First-principles data

## InAs, uniaxially strained by +1% along [111]
PET-MAD-S 1.6+D3(BJ) (machine-learned potential) results
atomic volume: 28.1 Å³ per atom
expt.: unstrained InAs (F-43m): volume 27.79 Å³/atom (diffraction)

## Cd5SSe2Te2 (R3m)
SevenNet-l3i5 (machine-learned potential) results
formation energy from the elements: -0.55 eV per atom